DFT results

compound	symmetry	system	theory	remark	result	lab value
SiC3	Imm2	-	DFT-r2SCAN	-	B0 288 GPa	-
HfTa4C5	R-3m	Nb substituting for Hf, 1 in 4	PET-OMAD-S (machine-learned potential)	-	ΔE_sub 1.0 eV	-
monoclinic ZrGe₂Si₃N₈	C2/m	-	DFT-PBE	-	density 5.115 g/cm^3; mean NN distance 1.876 Å; a 10.10 Å; b 5.815 Å; lattice constant c 5.843 Å; conventional unit cell angle β 125.1 degrees	-
rhombohedral TaNbCN(112̄0) surface	R3m	6.3-Å-thick slab	DFT-PBEsol	-	WF 4.0 eV	-
luzonite-type InGa₃P₄	-	-	DFT-PBE	-	ΔHf -0.4 eV atom⁻¹	-
monoclinic SnGe₄	C2/m	P dopant on a Ge site (site 1 of 4), P doping level: 12.5%	DFT-r2SCAN	-	electronic DOS in a window of about ±0.4 eV centered on the Fermi energy 0.141 states/eV per atom	-
monoclinic NbVO₅	Cm	neutral O vacancy (next to 1 Nb and 2 V), supercell size: 28 atoms, reference: pure elements	DFT-PBEsol	-	energy of formation 2.5 eV	-
CsCl-type CsBr(110) surface	-	6.0-Å-thick slab	DFT-PBEsol	-	mean NN distance 3.583 Å; height difference between the highest and lowest nuclei in the film 2.913 Å; shortest nearest-neighbor distance 3.583 Å	-
Li4Mg4As3P	P-43m	-	DFT-PBEsol	-	polycrystalline longitudinal sound velocity 6.075 km s⁻¹; transverse elastic wave velocity in the polycrystal 3.736 km s⁻¹; Debye temperature from elastic wave velocities 460.2 K	-
Co2NiSi6	P-3m1	neutral Co-on-Ni antisite, 36-atom cell, from the pure elements	r2SCAN+rVV10	doubtful: it includes the strain energy of another functional's geometry	energy of formation -0.1 eV	-
cubic Cd₄TeSe₃	P4̄3m	-	bond-order (force field)	-	shear modulus (VRH average) 16.27 GPa; Young's modulus (Voigt–Reuss–Hill average) 43.19 GPa; alloy formation enthalpy from the F4̄3m parent compounds CdTe and CdSe 4.682 meV atom⁻¹; VRH Poisson's ratio 0.328; polycrystalline longitudinal sound velocity 3.304 km s⁻¹; transverse elastic wave velocity in the polycrystal 1.673 km s⁻¹	-
rhombohedral Sc₃Al₂N₅	R3̄m	neutral Al vacancy, supercell size: 40 atoms, reference: pure elements	RPBE	doubtful: it includes the strain energy of another functional's geometry	energy of formation 7.6 eV	-
rhombohedral Al₄P₃As	R3m	In dopant on an Al site (site 3 of 4), 1-in-16 replacement	PBE0@PBE	-	computed widest band gap in the vicinity of the Fermi level 2.726 eV; computed HOMO-LUMO gap 2.726 eV	-
hexagonal Ti₄CdAlC₂	P6̄m2	neutral Al vacancy, supercell size: 32 atoms, reference: pure elements	MACE-MPA-0 (machine-learned potential)	-	energy of formation 2.4 eV	-
WMo	-	(001) slab, thickness ≈ 13 Å, indexed as {110} in the underlying cubic cell, Ta substituted for the outermost Mo	DFT-PBEsol	-	WF 4.9 eV	-
orthorhombic NbWMo(100) surface	Fmm2	8.0-Å-thick slab	DFT-PBE	-	mean NN distance 2.599 Å; height difference between the highest and lowest nuclei in the film 6.343 Å; shortest nearest-neighbor distance 2.472 Å	-
Sb₂SeTe₂	-	neutral Sb vacancy in a sheet, 35-atom host supercell	HSEsol	-	computed widest band gap in the vicinity of the Fermi level 0.858 eV; computed HOMO-LUMO gap 0.075 eV; max. atomic spin moment ms 0.205 Bohr magnetons	-
η-AuSn₄	Ccce	-	DFT-PBE	-	a 6.683 Å; b 11.99 Å; lattice constant c 6.564 Å; density 8.487 g/cm^3; mean NN distance 2.909 Å; shortest nearest-neighbor distance 2.909 Å	a = 6.547, b = 11.757, c = 6.496 Å (X-ray diffraction, on the paper's own axes); AuSn4 (η, PtSn4 type, Aea2): density = 9.2 g/cm³
chalcopyrite AgGaS₂(110) surface	I4̄2d	6.1-Å-thick slab	DFT-PBE	-	specific surface energy 0.3 J/m2	-
Sb4S3Te3	Cm	sheet, 1 layer	PBE+D3(BJ)	doubtful	electron affinity 4.0 eV	-
orthorhombic Pt₂AgZn	Pmmm	In dopant on an Ag site, biaxial ε∥ = +1% on (100) ≡ {100}_tet, doping level 1/8	DFT-r2SCAN	-	electronic DOS in a window of about ±0.4 eV centered on the Fermi energy 0.302 states/eV per atom	-
Cd2AsCl	P3m1	-	WC	doubtful: it includes the strain energy of another functional's geometry	ΔHf -0.3 eV atom⁻¹	-
trigonal Sc₂InGaO₆	P3̄m1	-	DFT-PBEsol	-	elastic stiffness constant C13 85.68 GPa; elastic stiffness constant C33 264.7 GPa; elastic stiffness constant C44 63.40 GPa; VRH Poisson's ratio 0.379; polycrystalline longitudinal sound velocity 6.700 km s⁻¹; transverse elastic wave velocity in the polycrystal 2.958 km s⁻¹	-
D022 VNi₃(100) surface	-	7.1-Å-thick slab	DFT-PBE	-	electronic DOS in a window of about ±0.2 eV centered on the Fermi energy 1.257 states/eV per atom	-